Simulation summary

We ran LDA on MgZnO₂ [Pmn2₁, no. 31] and found that its shear modulus (Hill average) is 42.73 GPa and its Young's modulus (Hill average) is 116.3 GPa.
We ran PBE+D3(BJ) on HfSn₃Se₈ [P3̄m1, no. 164] (biaxial ε∥ = -2.4%, (0001) plane) and found that its volume is 24.7 Å³ per atom.
Experiment gives Fe (Im-3m) an ordered moment of 2.175 μB (α, for Fe, 300 K, spin moment) and a plasma energy of 4.1 eV. We ran r2SCAN on bcc iron and found that its density of states within about 0.2 eV of the Fermi level is 0.751 states/eV per atom, its mean Fermi velocity is 4.414 10⁵ m/s, its spin polarisation near the Fermi level is -67.75 %, its largest spin moment on one atom is 2.698 μB, its Drude plasma energy (mean over directions) is 6.944 eV and its resistivity times mean free path, ρλ (mean over directions) is 6.599 10⁻¹⁶ Ω m².
When rock-salt PbSe [Fm-3m] (+1% biaxial strain in the (001) plane) is calculated with GFN1-xTB (tight binding), the energy relative to the unstrained cell is 4.587 meV/atom and the mean in-plane stress, positive in tension is 2.740 GPa.
When Pb₃S₂Te [I4/mmm, no. 139] is calculated with HSEsol, the calculated smallest direct gap is 0.327 eV.
We ran PBE on hafnia (HfO₂) [Pbca, no. 61] (biaxial ε∥ = +1.6%, (001) plane) (remark: doubtful) and found that its energy relative to the unstrained cell is 7.658 meV/atom.
We ran GLLB-SC on cesium strontium bromide (CsSrBr₃) [P1, no. 1] (remark: doubtful) and found that its hole mass (harmonic mean over directions) is 2.055 m_e.
When MgCdTe2 [P3m1] is calculated with r2SCAN, the hole mass (harmonic mean over directions) is 0.358 m_e.
Experiment gives BiFeO3 (R3c) an ordered moment of 3.75 μB (for Fe). We ran r2SCAN on BFO (BiFeO₃) [R3m, no. 160] and found that its largest spin moment on one atom is 3.970 μB.
When CaSrZr₂O₆ [Cmmm, no. 65] is calculated with r2SCAN, the hole mass (harmonic mean over directions) is 1.271 m_e.
We ran r2SCAN on PbCu2S2 [I4/mmm] (remark: doubtful) and found that its hole mass (harmonic mean over directions) is 0.429 m_e, its shear modulus (Hill average) is 23.85 GPa, its Young's modulus (Hill average) is 64.98 GPa, its Poisson's ratio (Hill average) is 0.362, its longitudinal speed of sound in a polycrystal is 3.865 km/s and its transverse speed of sound in a polycrystal is 1.796 km/s.
We ran PET-MAD-S 1.6 (machine-learned potential) on Ga₅N₂As₃ [Imm2, no. 44] (under 12 GPa) and found that its volume is 15.8 Å³ per atom.
We ran rev-vdW-DF2 on PdN₆H₁₂O₄ [C2/m, no. 12] (fixed NiN₆H₁₂O₄ cell) (remark: doubtful: the cells may be in different spin or electronic states, so their differences needn't come from the stated change) and found that its density of states within about 0.4 eV of the Fermi level is 0.263 states/eV per atom.
When Ti2Nb2MoN5 [Cm] (+2.4% biaxial strain in the (001) plane) is calculated with PET-OMAD-S (machine-learned potential), the volume is 10.2 Å³ per atom.
When VTi₂ZrN₄ [P2/m, no. 10] (+2% biaxial (010) strain at constant perpendicular cell length) is calculated with PBEsol, the mean distance to the nearest neighbour is 2.139 Å, the shortest distance from Ti to its first shell of neighbours is 2.105 Å and the longest distance from Ti to its first shell of neighbours is 2.174 Å.
We ran PET-MAD-S 1.6 (machine-learned potential) on Zr2CN [P4/mmm] (-1.5% biaxial strain in the (100) plane) (remark: without LO-TO splitting) and found that its highest zone-center phonon is 514 cm⁻¹.
When HfSnCl₈ [P2, no. 3] (-1.5% uniaxial deformation along [100]) is calculated with PBE+D3(BJ), the energy relative to the unstrained cell is 0.823 meV/atom and the uniaxial stress, positive in tension is -0.489 GPa.
When Mn2AsCl [P4mm] is calculated with PBEsol+SOC (remark: doubtful), the density of states within about 0.4 eV of the Fermi level is 0.341 states/eV per atom.
When Ca₂BiNbO₆ [P4/mmm, no. 123] is calculated with PBEsol (remark: doubtful), the density of states within about 0.2 eV of the Fermi level is 0.138 states/eV per atom.
We ran PET-OMat-S (machine-learned potential) on HfNb2MoN4 [P2/m] (remark: without LO-TO splitting) and found that its highest zone-center phonon is 559 cm⁻¹.
As measured, Co (Fm-3m) has a volume of 11.17 Å³/atom (diffraction). When cobalt (Co) [Fm3̄m, no. 225] is calculated with revPBE, the volume is 11.1 Å³ per atom.
We ran rev-vdW-DF2 on Hg₂ClI [I4mm, no. 107] (+3% uniaxial deformation along [110]) and found that its volume is 32.8 Å³ per atom.
When an ultrathin sheet of Ti₂S₃Se is calculated with PBE, the calculated smallest direct gap is 0.463 eV.
We ran r2SCAN+D3(BJ) on Sn₂HfS₆ [P3̄m1, no. 164] (biaxial ε∥ = -3%, (0001) plane) and found that its electron effective mass is 0.51 electron masses.
We ran PBEsol on CoPdNi₂ [C2/m, no. 12] and found that its density of states within about 0.2 eV of the Fermi level is 1.188 states/eV per atom, its mean Fermi velocity is 2.667 10⁵ m/s, its spin polarisation near the Fermi level is -74.29 % and its largest spin moment on one atom is 1.817 μB.
We ran MACE-MPA-0 (machine-learned potential) on GaAl₂P₃ [P3m1, no. 156] and found that its volume is 20.8 Å³ per atom.
We ran PET-OMat-S (machine-learned potential) on CuGaW₂O₈ [P2, no. 3] (-1% uniaxial deformation along [100]) and found that its energy relative to the unstrained cell is 0.532 meV/atom and its uniaxial stress, positive in tension is -1.512 GPa.
Measurements on AlSb (cubic, F-43m) find an electronic permittivity of 10.2. When wurtzite aluminum antimonide is calculated with PBE+D3(BJ) (remark: doubtful), the mean electronic relative permittivity is 11.48.
We ran PBEsol+D3 on Ba₂LiSbO₄ [P4/mmm, no. 123] and found that its density of states within about 0.2 eV of the Fermi level is 0.432 states/eV per atom.
When In₃Cu₅O₄ [C2, no. 5] is calculated with HSE06+D3(BJ) (remark: doubtful: the step to a band edge, which was taken from another method's bands, may not hold here), the calculated band gap is 0.42 eV.
We ran LDA on stannite-type Cu₂HgGeS₄ (biaxial ε∥ = +2.25%, (001) plane) and found that its energy relative to the unstrained cell is 5.097 meV/atom and its mean in-plane stress, positive in tension is 1.859 GPa.
We ran PET-OMAD-S (machine-learned potential) on Sn2Ge3Si3 [P3m1] and found that its lowest optical phonon at the zone centre (negative if imaginary) is 28.91 cm⁻¹.